{"formula": "Pb2HfTiO6", "sg": "No. 107", "case": "-1% equibiaxial strain in (100)", "xc": "r2SCAN", "cell length c [Å]": 8.152, "calculated density [g/cc]": 9.339, "mean nearest-neighbour (NN) spacing [Å]": 2.065, "shortest Hf nearest-neighbour distance [Å]": 1.956, "maximum first-shell Hf–neighbour separation r_max [Å]": 2.231, "relative change in the (100) interplanar spacing [%]": 0.705}
{"formula": "Ga7P5As2", "sg": "R3m", "case": "-1.5% biaxial strain in the (10-10) plane", "xc": "PBE", "cell length c [Å]": 66.55, "calculated density [g/cc]": 4.443, "mean nearest-neighbour (NN) spacing [Å]": 2.372, "shortest P nearest-neighbour distance [Å]": 2.356, "maximum first-shell P–neighbour separation r_max [Å]": 2.400, "relative change in the (10-10) interplanar spacing [%]": 0.840}
{"formula": "Zr3Ti3Hg2", "sg": "No. 155", "case": "+2% equibiaxial strain in (10-10)", "xc": "LDA", "cell length c [Å]": 9.360, "calculated density [g/cc]": 8.990, "mean nearest-neighbour (NN) spacing [Å]": 2.727, "shortest Zr nearest-neighbour distance [Å]": 2.642, "maximum first-shell Zr–neighbour separation r_max [Å]": 3.359, "relative change in the (10-10) interplanar spacing [%]": -1.665}
{"formula": "Sn4Si4C5Ge3", "sg": "No. 156", "case": "+2.25% equibiaxial strain in (10-10)", "xc": "rev-vdW-DF2", "cell length c [Å]": 27.53, "calculated density [g/cc]": 4.982, "mean nearest-neighbour (NN) spacing [Å]": 2.112, "shortest Ge nearest-neighbour distance [Å]": 2.294, "maximum first-shell Ge–neighbour separation r_max [Å]": 2.765, "relative change in the (10-10) interplanar spacing [%]": -0.825}
{"formula": "Si2GeSn", "sg": "No. 160", "case": "+3% equibiaxial strain in (10-10)", "xc": "PBE", "cell length c [Å]": 20.95, "calculated density [g/cc]": 3.973, "mean nearest-neighbour (NN) spacing [Å]": 2.507, "shortest Ge nearest-neighbour distance [Å]": 2.472, "maximum first-shell Ge–neighbour separation r_max [Å]": 2.627, "relative change in the (10-10) interplanar spacing [%]": -1.765}
{"formula": "Y3Cu2", "sg": "No. 176", "case": "+2% equibiaxial strain in (11-20)", "xc": "PBEsol", "cell length c [Å]": 4.843, "calculated density [g/cc]": 5.588, "mean nearest-neighbour (NN) spacing [Å]": 2.747, "shortest Y nearest-neighbour distance [Å]": 2.818, "maximum first-shell Y–neighbour separation r_max [Å]": 3.664, "relative change in the (11-20) interplanar spacing [%]": -2.572}
{"formula": "Cu2AlGaO4", "sg": "No. 164", "case": "-2.4% equibiaxial strain in (10-10)", "xc": "PBE", "cell length c [Å]": 11.23, "calculated density [g/cc]": 5.686, "mean nearest-neighbour (NN) spacing [Å]": 1.863, "shortest Ga nearest-neighbour distance [Å]": 1.966, "maximum first-shell Ga–neighbour separation r_max [Å]": 2.003, "relative change in the (10-10) interplanar spacing [%]": 1.728}
{"formula": "TaNbCo4", "sg": "No. 166", "case": "uniaxial strain ε = -2% along [1-100]", "xc": "PBEsol", "cell length c [Å]": 23.10, "calculated density [g/cc]": 11.68, "mean nearest-neighbour (NN) spacing [Å]": 2.445, "shortest Ta nearest-neighbour distance [Å]": 2.690, "maximum first-shell Ta–neighbour separation r_max [Å]": 2.889, "mean transverse normal strain [%]": 0.571}
{"formula": "TaNiGa2", "sg": "I4/mmm", "xc": "PBEsol", "remark": "doubtful", "cell length c [Å]": 8.029}
{"formula": "Al6PAs3Sb2", "sg": "P3m1", "case": "+0.8% biaxial strain in the (10-10) plane", "xc": "PBE", "cell length c [Å]": 20.60, "calculated density [g/cc]": 3.595, "mean nearest-neighbour (NN) spacing [Å]": 2.507, "shortest Al nearest-neighbour distance [Å]": 2.407, "maximum first-shell Al–neighbour separation r_max [Å]": 2.707, "relative change in the (10-10) interplanar spacing [%]": -0.482}
{"formula": "PbTiO3 (lead titanium oxide)", "sg": "No. 99", "case": "+1.2% equibiaxial strain in (100)", "experimental value": "unstrained PbTiO3 (P4mm): density 7.9 g/cm³ (single crystal); unstrained PbTiO3 (P4mm): a = 3.904, c = 4.157 Å (295 K, experimental ambient value quoted from Joseph et al.)", "xc": "LDA", "cell length c [Å]": 4.077, "calculated density [g/cc]": 8.232, "mean nearest-neighbour (NN) spacing [Å]": 1.997, "shortest Pb nearest-neighbour distance [Å]": 2.499, "maximum first-shell Pb–neighbour separation r_max [Å]": 2.768, "relative change in the (100) interplanar spacing [%]": -0.827}
{"formula": "SiC", "sg": "P3m1", "case": "-1.2% biaxial strain in the (10-10) plane", "experimental value": "unstrained SiC (phase not stated, 6-layer polytype): density 3.22 g/cm³ (ceramic, hot-pressed armor grade SiC-N, mixed 6H, 15R, 3C polytypes)", "xc": "PBEsol", "cell length c [Å]": 12.44, "calculated density [g/cc]": 3.287, "mean nearest-neighbour (NN) spacing [Å]": 1.871, "shortest C nearest-neighbour distance [Å]": 1.870, "maximum first-shell C–neighbour separation r_max [Å]": 1.881, "relative change in the (10-10) interplanar spacing [%]": 0.435}
{"formula": "wurtzite zinc(II) sulfide", "case": "-0.75% equibiaxial strain in (10-10)", "experimental value": "unstrained ZnS (P63mc): a = 3.822, c = 6.27 Å (powder, X-ray diffraction); unstrained ZnS (wurtzite 2H, P63mc): density 4.09 g/cm³ (X-ray density)", "xc": "PBEsol", "cell length c [Å]": 6.164, "calculated density [g/cc]": 4.239, "mean nearest-neighbour (NN) spacing [Å]": 2.313, "shortest S nearest-neighbour distance [Å]": 2.313, "maximum first-shell S–neighbour separation r_max [Å]": 2.317, "relative change in the (10-10) interplanar spacing [%]": 0.643}
{"formula": "Mn2FeNi", "sg": "No. 99", "case": "uniaxial strain ε = +4.5% along [100]", "xc": "PBEsol", "remark": "doubtful", "cell length c [Å]": 6.854, "calculated density [g/cc]": 8.630, "mean nearest-neighbour (NN) spacing [Å]": 2.450, "shortest Fe nearest-neighbour distance [Å]": 2.448, "maximum first-shell Fe–neighbour separation r_max [Å]": 2.559, "mean transverse normal strain [%]": -0.807}
{"formula": "CdZn3SSe3", "sg": "No. 160", "case": "uniaxial strain ε = +2% along [1-100]", "xc": "r2SCAN", "cell length c [Å]": 9.879, "calculated density [g/cc]": 5.102, "mean nearest-neighbour (NN) spacing [Å]": 2.427, "shortest Zn nearest-neighbour distance [Å]": 2.372, "maximum first-shell Zn–neighbour separation r_max [Å]": 2.481, "mean transverse normal strain [%]": -0.605}
{"formula": "AgAu2N", "sg": "No. 123", "xc": "PBEsol", "cell length c [Å]": 4.331, "calculated density [g/cc]": 11.29, "mean nearest-neighbour (NN) spacing [Å]": 2.111, "maximum first-shell N–neighbour separation r_max [Å]": 2.166}
{"formula": "TiVO3", "sg": "No. 161", "case": "+1% equibiaxial strain in (10-10)", "xc": "r2SCAN", "cell length c [Å]": 14.18, "calculated density [g/cc]": 4.700, "mean nearest-neighbour (NN) spacing [Å]": 1.955, "shortest O nearest-neighbour distance [Å]": 1.929, "maximum first-shell O–neighbour separation r_max [Å]": 2.121, "relative change in the (10-10) interplanar spacing [%]": -1.018}
{"formula": "Hg5S4Te", "sg": "No. 119", "case": "+3% equibiaxial strain in (100)", "xc": "r2SCAN", "cell length c [Å]": 30.88, "calculated density [g/cc]": 7.271, "mean nearest-neighbour (NN) spacing [Å]": 2.633, "shortest S nearest-neighbour distance [Å]": 2.603, "maximum first-shell S–neighbour separation r_max [Å]": 2.627, "relative change in the (100) interplanar spacing [%]": -2.894}
{"formula": "FeCoGa2", "sg": "No. 26", "xc": "PBE", "remark": "doubtful", "cell length c [Å]": 4.957}
{"formula": "Ga4AlN5", "sg": "I-4m2", "case": "+0.75% biaxial strain in the (100) plane", "xc": "PBE", "cell length c [Å]": 22.73, "calculated density [g/cc]": 5.350, "mean nearest-neighbour (NN) spacing [Å]": 1.956, "shortest N nearest-neighbour distance [Å]": 1.916, "maximum first-shell N–neighbour separation r_max [Å]": 1.984, "relative change in the (100) interplanar spacing [%]": -0.369}
{"formula": "WNb2Mo3Co7", "sg": "No. 160", "case": "+1.5% equibiaxial strain in (11-20)", "xc": "PBEsol", "cell length c [Å]": 25.73, "calculated density [g/cc]": 10.65, "mean nearest-neighbour (NN) spacing [Å]": 2.479, "shortest Co nearest-neighbour distance [Å]": 2.329, "maximum first-shell Co–neighbour separation r_max [Å]": 2.874, "relative change in the (11-20) interplanar spacing [%]": -1.052}
{"formula": "Ag5InSnSb", "sg": "No. 25", "case": "-1.5% equibiaxial strain in (001)", "xc": "PBEsol", "cell length c [Å]": 5.315, "calculated density [g/cc]": 9.631, "mean nearest-neighbour (NN) spacing [Å]": 2.930, "shortest Sn nearest-neighbour distance [Å]": 2.955, "relative change in the (001) interplanar spacing [%]": 2.623}
{"formula": "Zn5S3Te2", "sg": "No. 160", "case": "uniaxial strain ε = -1% along [11-20]", "xc": "PBEsol", "cell length c [Å]": 49.05, "calculated density [g/cc]": 5.026, "mean nearest-neighbour (NN) spacing [Å]": 2.391, "shortest Zn nearest-neighbour distance [Å]": 2.299, "maximum first-shell Zn–neighbour separation r_max [Å]": 2.622, "mean transverse normal strain [%]": 0.285}
{"formula": "3R-tungsten(IV) sulfide", "case": "-1% equibiaxial strain in (10-10)", "experimental value": "unstrained WS2 (3R, R3m): a = 3.162, c = 18.5 Å, density 7.73 g/cm³", "xc": "PBE+D3(BJ)", "cell length c [Å]": 17.94, "calculated density [g/cc]": 8.032, "mean nearest-neighbour (NN) spacing [Å]": 2.401, "shortest W nearest-neighbour distance [Å]": 2.401, "maximum first-shell W–neighbour separation r_max [Å]": 2.410, "relative change in the (10-10) interplanar spacing [%]": 0.286}
{"formula": "SnSiGe2", "sg": "No. 160", "case": "-1% equibiaxial strain in (10-10)", "xc": "PBEsol", "cell length c [Å]": 40.09, "calculated density [g/cc]": 4.963, "mean nearest-neighbour (NN) spacing [Å]": 2.463, "shortest Ge nearest-neighbour distance [Å]": 2.374, "maximum first-shell Ge–neighbour separation r_max [Å]": 2.628, "relative change in the (10-10) interplanar spacing [%]": 0.635}
{"formula": "Pt3Zn3In2", "sg": "No. 25", "xc": "PBEsol", "remark": "doubtful", "cell length c [Å]": 5.307}
{"formula": "MgZn3O4", "sg": "No. 160", "case": "-0.5% equibiaxial strain in (10-10)", "xc": "PBE", "cell length c [Å]": 31.79, "calculated density [g/cc]": 4.809, "mean nearest-neighbour (NN) spacing [Å]": 1.994, "shortest Mg nearest-neighbour distance [Å]": 1.983, "maximum first-shell Mg–neighbour separation r_max [Å]": 1.987, "relative change in the (10-10) interplanar spacing [%]": 0.511}
{"formula": "Ti2Mo2CN", "sg": "I-4m2", "case": "+2.4% biaxial strain in the (100) plane", "xc": "PBE", "cell length c [Å]": 8.732, "calculated density [g/cc]": 6.570, "mean nearest-neighbour (NN) spacing [Å]": 2.042, "shortest N nearest-neighbour distance [Å]": 2.060, "maximum first-shell N–neighbour separation r_max [Å]": 2.174, "relative change in the (100) interplanar spacing [%]": -1.239}
{"formula": "BiSb3SeTe5", "sg": "R3m", "case": "+0.75% uniaxial strain along [001]", "xc": "PBE+D3(BJ)", "cell length c [Å]": 59.61, "calculated density [g/cc]": 6.887, "mean nearest-neighbour (NN) spacing [Å]": 3.008, "shortest Bi nearest-neighbour distance [Å]": 3.042, "maximum first-shell Bi–neighbour separation r_max [Å]": 3.249}
{"formula": "Hg2SSe", "sg": "No. 156", "xc": "PBEsol", "remark": "doubtful", "cell length c [Å]": 13.92}
{"formula": "Cs2LiLuCl6", "sg": "No. 166", "case": "uniaxial strain ε = +2.4% along [11-20]", "xc": "LDA", "cell length c [Å]": 35.22, "calculated density [g/cc]": 4.184, "mean nearest-neighbour (NN) spacing [Å]": 2.685, "shortest Cl nearest-neighbour distance [Å]": 2.404, "maximum first-shell Cl–neighbour separation r_max [Å]": 2.624, "mean transverse normal strain [%]": -0.634}
{"formula": "Ni3ISn2N", "sg": "No. 160", "case": "uniaxial strain ε = -0.5% along [1-100]", "xc": "PBEsol", "cell length c [Å]": 12.36, "calculated density [g/cc]": 7.736, "mean nearest-neighbour (NN) spacing [Å]": 2.097, "shortest Sn nearest-neighbour distance [Å]": 2.258, "maximum first-shell Sn–neighbour separation r_max [Å]": 2.720, "mean transverse normal strain [%]": 0.172}